tetragonal KInClBr in P4mm / GW (G0W0@PBE) / computed electronic band gap: 4.0 eV
ZrGeSiO6 in P2 / HSE06@PBE / computed electronic band gap: 6.3 eV
cubic Zr4C3N in Pm-3m / PET-OMat-S (machine-learned potential) / bulk elastic modulus: 219 GPa
tetragonal intermetallic W2NiAl5 in P4/mmm / MACE-MPA-0 (machine-learned potential) / volume: 14 Å3/atom
trigonal lead gallium sulfide Pb2Ga2S5 in P-3m1 / DFT-r2SCAN / density of electronic states g(E) within roughly 0.2 eV on either side of the Fermi level: 0.048 states/eV per atom
WNbS3Te in P3m1, +2.4% biaxial strain in the (0001) plane, other dimensions held / PBE+D3(BJ) / density of electronic states g(E) within roughly 0.2 eV on either side of the Fermi level: 0.814 states/eV per atom / strain energy: 4.920 meV per atom / ⟨σ∥⟩ (tension positive): 1.581 GPa
InAlSb2 in R3m / DFT-PBE / elastic constant C33: 83.17 GPa / elastic constant C44: 20.99 GPa / Poisson's ratio νH in the Hill approximation: 0.264 / HV (empirical estimate): 3.565 GPa / longitudinal wave velocity of the polycrystalline aggregate: 3.906 km/s / speed of sound (shear waves, polycrystal): 2.213 km/s
tetragonal intermetallic BaAl4 in I4/mmm, at 1 GPa / PET-OMat-S (machine-learned potential) / volume: 23 Å3/atom
Al2PBi in R-3m / LDA (VWN)+SOC / total density of states (TDOS) at EF: 0.408 states/eV per atom / average Fermi velocity: 9.184 10⁵ m/s
trigonal magnesium tin lead bromide MgSnPbBr6 in P312, at 8 GPa / PBE+D3 / computed minimum direct band gap: 1.604 eV
rhombohedral cesium cadmium phosphide CsCd4P3 in R-3m / DFT-r2SCAN / hole effective mass (harmonic mean over directions): 0.150 mₑ / Hill shear modulus: 24.15 GPa / Hill-averaged Young's modulus: 61.30 GPa / elastic constant C11: 89.95 GPa / elastic constant C12: 35.78 GPa
tausonite (SrTiO3) / DFT (LDA) (remark: doubtful: differences from other cells or methods may come from unequal k-meshes, smearings or other settings) / total energy with respect to the Amm2 structure: 0.12 meV per atom
rhombohedral Co3SeSn2S in R3m / PET-OMat-S (machine-learned potential) / Hill shear modulus: 55.96 GPa / Hill-averaged Young's modulus: 140.9 GPa / elastic constant C11: 167.6 GPa / elastic constant C12: 61.54 GPa / elastic constant C13: 58.84 GPa / elastic constant C33: 182.8 GPa
wurtzite AlN in P63mc, at 3 GPa / HSEsol / computed minimum direct band gap: 5.472 eV; vs measured: AlN (2H, P63mc) at ambient pressure: band gap 6.2 eV (300 K)
orthorhombic cesium rubidium gold germanide CsRb5Au2Ge8 in Pmm2 / LAK / computed minimum direct band gap: 1.224 eV
monoclinic SiO2 in C2/c, -1.5% uniaxial strain along [100] / DFT-r2SCAN / distance from O to its farthest first-shell neighbor: 1.616 Å
WGeSi in Ibam / DFT-PBEsol / density of electronic states g(E) within roughly 0.4 eV on either side of the Fermi level: 0.199 states/eV per atom
orthorhombic iron bismuth iodide FeBiI in Pmn21, -2.25% uniaxial strain along [001] / DFT-PBEsol / net spin moment: 0.5 μB per atom
monoclinic Sr4Cr6SO16 in C2 / DFT-r2SCAN / net spin moment: 0.0 μB per atom
CsCl-type PdCu / DFT (LDA) / volume: 13 Å3/atom; vs measured: volume 13.34 Å³/atom (diffraction)
hexagonal cesium selenide Cs2Se in P63/mmc, at 0.5 GPa / DFT-PBE / electron effective mass m*: 0.27 mₑ
SnGeO4 in I41md / DFT-PBE / lowest zone-centre optic mode frequency (negative when imaginary): 122.7 cm⁻¹
rhombohedral Mg2PCl in R3m, +1.2% biaxial strain in the (0001) plane / DFT-PBE / strain energy: 2.127 meV per atom / ⟨σ∥⟩ (tension positive): 1.083 GPa
monoclinic HfGe2TiO8 in C2/m, +1% biaxial strain in the (010) plane / DFT-PBEsol / electron effective mass m*: 0.46 mₑ
orthorhombic SnGePbSiO8 in Imm2 / DFT-PBEsol / bulk elastic modulus: 206 GPa
monoclinic niobium vanadium sulfide Nb3V3S8 in Pm, -1.2% biaxial strain in the (100) plane / DFT-PBEsol / distance from S to its farthest first-shell neighbor: 2.597 Å / relative change in the (100) interplanar spacing: 1.028 %
rhombohedral magnesium lanthanum tungsten oxide MgLa2WO6 in R-3, +1.2% biaxial strain in the (11-20) plane / DFT-PBE / computed electronic band gap: 0.0 eV
monoclinic intermetallic Fe2Ni5 in C2/m / MEAM (force field) / bulk elastic modulus: 180 GPa
hexagonal lanthanum oxide La2O3 in P6/mmm, +1% biaxial strain in the (0001) plane / DFT-r2SCAN / strain energy: 2.100 meV per atom / ⟨σ∥⟩ (tension positive): 1.691 GPa
tetragonal Ca4CBr4 in I4/mmm / DFT-PBE (remark: doubtful: the gap is so narrow that the bands may be inverted) / electron effective mass m*: 0.15 mₑ
TaIrO4 in Cmmm / RPBE / density of electronic states g(E) within roughly 0.2 eV on either side of the Fermi level: 0.241 states/eV per atom
monoclinic ordered Sn0.25Ge0.75Te in Cm, -0.5% biaxial strain in the (001) plane / PBE0 / computed electronic band gap: 1.4 eV